Simulation summary

formula  symmetry  case  experimental value  method  remark  calculated Eg [eV]
tetragonal BiIn2Ni4SbTi4  I-4, No. 82  -  -  HISS  -  0.50
beta-NaS  P63/mmc, No. 194  (0001)-plane biaxial strain: +1%  -  GGA-PBEsol  -  1.27
tetragonal magnesium zinc oxide (MgZnO2)  P-4m2, No. 115  (001)-plane biaxial strain: -3%  MgZnO2 (alloy, P63mc): band gap = 4.5 eV (film)  TASK  -  3.22
monoclinic I3PZn3  Pm, No. 6  -  -  DD-r²SCANH  -  3.62
tetragonal GeHfO4  I41/amd, No. 141  -  -  HSE06 hybrid DFT  -  6.23
Na2LiSe3  Cm  -  -  PBE0  -  2.64
cubic TiNbVW intermetallic  F-43m, No. 216  P = 3 GPa  -  HSE06 hybrid DFT  -  0.00
TiVSi  P4/nmm  +2% uniaxial strain along [100]  -  AM05  -  0.00
triclinic Br2Cl4PdSe2  P-1, No. 2  P = 2 GPa  -  HSE06+D3  doubtful: it relaxed to a cell whose proportions differ from the given one's by over 8%  2.44
tetragonal silver gallium selenide (AgGaSe2)  P-4m2, No. 115  [110] axis strained uniaxially by +2.4%  unstrained AgGaSe2 (I-42d): band gap = 1.83 eV (direct)  HSE06 hybrid DFT  -  0.88
trigonal AsGa3Sb2  P3m1, No. 156  P = 4 GPa  -  r²SCAN+SOC  -  0.00
CdZn3O4  P-4m2  on the lattice of MgZn3O4  CdZn3O4 (alloy, P63mc): band gap = 2.46 eV (film, near-band-edge luminescence)  PBE0  -  2.59